compound, space group, expt., theory, remark, volume per atom [A^3/atom]
Pd3AuZn, C2/c, -, DFT (r2SCAN), -, 15.2
CuAg₃Hg₂Sn₂S₄Se₄, P1, -, DFT-PBEsol, -, 24.7
BaSr₂Te₃, C2/c, -, HSE12s, -, 39.6
Pd₁₀Pb₂BiSb, I4/mmm, -, DFT (r2SCAN), -, 18.2
h-boron nitride, P6₃/mmc, volume 9.04 Å³/atom (diffraction), rev-vdW-DF2, -, 8.9
Ag₃In₂Sb₂, P-1, -, DFT (r2SCAN), "doubtful: the cells may differ in a second way, such as a distortion that only some of them made, so their differences needn't come from the stated change", 24.2
Zn₃Cd₃SnGe₅As₁₂, P1, -, DFT (r2SCAN), -, 24.3
Zr3CN, Imm2, -, PET-OMat-S (machine-learned potential), -, 15.2
HfRh2Al5, I4/mmm, -, DFT (r2SCAN), -, 15.3
Cu₃BiSe₄, Pmm2, -, DFT (r2SCAN), -, 23.4
Cs2PtI2Br2, Pmm2, -, r2SCAN0, -, 46.6
Co₂FeIn, Immm, Co2FeIn (Fm-3m): volume 11.67 Å³/atom (diffraction), DFT-PBEsol, -, 12.7
Zr₂Ni₇, C2/m, volume 12.76 Å³/atom (diffraction), EAM (force field), -, 12.4
SbH₄Br, P4/nmm, -, vdW-DF-C09, -, 14.3
Zr₆Al₂P, P-62m, -, N12, -, 19.9
Zr2V3Ru, P63/mmc, -, PET-OMAD-S (machine-learned potential), -, 16.0
Mg₆CrWN₈, Cm, -, hybrid DFT (HSE06), -, 11.9
Zr₂CuAuIn₂, P-4m2, -, DFT (r2SCAN), -, 21.3
In₃AlN₂AsP, P1, -, DFT-PBEsol, -, 21.3
Co₂NiRu₅Ge₂Si₆, P1, -, MACE-MPA-0 (machine-learned potential), -, 12.8
W₄Te₇S, Pm, -, r2SCAN+D3(BJ), -, 25.1
GaAl3BAs5, R3m, -, hybrid DFT (HSE06), -, 21.1
Ag₂Al₃, R-3m, -, PET-OMat-S (machine-learned potential), -, 16.9
SrAu₂AgZn₂, P-3m1, -, r2SCAN+D4, -, 20.4